PBE0-1/3 gives Al4Ga2P3Sb3 (space group Pmm2, No. 25) a calculated smallest direct gap of 2.260 eV.
DD-r²SCANH gives Cs5CuO2Te (space group P4/mmm) a calculated smallest direct gap of 2.886 eV.
HSE06+D3(BJ) predicts that GeI2Sc2 (space group R-3m, No. 166) (lattice parameters set to Sc2GeAt2 values) has a calculated smallest direct gap of 1.302 eV.
In experiments on CdZnSe2 (alloy, F-43m), the band gap is 2.1 eV (experimental value quoted from Adachi's 2009 compilation). HSE06 gives CdZnSe2 (space group Pmc21) a calculated smallest direct gap of 1.846 eV and a hole mass (harmonic mean over directions) of 0.352 m_e.
vdW-DF-cx predicts that ordered Cs0.5K0.5IO3 (space group Pm, No. 6) (biaxial ε_∥ = -0.75%, (001) plane) has a calculated smallest direct gap of 2.847 eV.
HSE06+D3(BJ) predicts that C2CdN2Se2 (space group C2/m, No. 12) (at 0.5 GPa) has a calculated smallest direct gap of 2.950 eV.
Experiment gives S2Sn (CdI2 type (C6), P-3m1) a smallest direct gap of 2.88 eV (direct transition, optical absorption). TASK gives S2Sn (space group P2_1/c, No. 14) a calculated smallest direct gap of 3.015 eV.
HSE06 gives Fr3Rb2AgSbP (space group R3m) a calculated smallest direct gap of 1.500 eV.
TASK gives β-B2BaO4 (-2% [0001] uniaxial strain) a calculated smallest direct gap of 7.611 eV.
PBEsol gives Ag2CuFr3Sb2 (space group C2/m, No. 12) a calculated smallest direct gap of 1.220 eV.
M06-2X gives Zn6STe5 (space group P3m1) a calculated smallest direct gap of 4.007 eV and a median energy of the optical transitions of 8.233 eV.
In experiments on unstrained SnTe (NaCl type, Fm-3m), the band gap is 0.18 eV (at L). HSE06 gives rock-salt SnTe (space group Fm-3m) (-0.8% uniaxial strain along [001]) a calculated smallest direct gap of 0.195 eV, an energy relative to the unstrained cell of 0.842 meV/atom and a uniaxial stress, positive in tension of -1.089 GPa.
r2SCAN gives BaCaCdP2 (space group Cmc2_1, No. 36) (lattice parameters set to BaCaZnP2 values) a calculated smallest direct gap of 1.413 eV.
PBEsol predicts that Cl6PbRa (space group R-3, No. 148) (lattice parameters set to RaSnCl6 values) has a calculated smallest direct gap of 1.467 eV.
HSE06 gives NbRb2S4V (space group P-6m2, No. 187) a calculated smallest direct gap of 0.372 eV.
HSE06 gives H6Rb2Si (space group Fm-3m, No. 225) a calculated smallest direct gap of 3.569 eV, a shear modulus (Hill average) of 10.03 GPa, a Young's modulus (Hill average) of 25.30 GPa, an elastic constant C11 of 30.75 GPa, an elastic constant C12 of 11.03 GPa and an elastic constant C44 of 10.15 GPa.
evGW0@PBEsol predicts that Mg3O8Si2Sn (space group C2/m, No. 12) (biaxial ε_∥ = -1%, (100) plane) has a calculated smallest direct gap of 4.265 eV.
r²SCAN0 gives O3PbPt (space group Cmcm, No. 63) (lattice parameters set to BaPtO3 values) a calculated smallest direct gap of 2.486 eV.
HSE06 gives BaNiF6 (space group R-3m) (+4.5% biaxial strain in the (0001) plane) a calculated smallest direct gap of 4.068 eV, a hole mass (harmonic mean over directions) of 4.258 m_e, an energy relative to the unstrained cell of 11.07 meV/atom and a mean in-plane stress, positive in tension of 2.787 GPa.
Experimentally, unstrained BaIn2O4 (monoclinic, P21/c) has a band gap of 2.8 eV (powder, diffuse reflectance). r²SCAN+D4 predicts that BaIn2O4 (space group R-3m, No. 166) (lattice parameters set to BaBi2O4 values) has a calculated smallest direct gap of 1.242 eV.
Measurements on AgInSe2 (I-42d) find a band gap of 1.2 eV. rSCAN gives chalcopyrite AgInSe2 (space group I-42d, No. 122) a calculated smallest direct gap of 0.351 eV.
HSE06+D3 gives C6H10F6N2Si (space group P2/c, No. 13) (at 4 GPa) a calculated smallest direct gap of 5.232 eV and a hole mass (harmonic mean over directions) of 3.732 m_e.
HSE06 predicts that Ge2PbSi5 (space group Pmm2, No. 25) has a calculated smallest direct gap of 0.746 eV.
HSE06+D3(BJ) predicts that C2H7N3O2 (space group P-1, No. 2) (at 1 GPa) has a calculated smallest direct gap of 5.196 eV and a hole mass (harmonic mean over directions) of 3.269 m_e.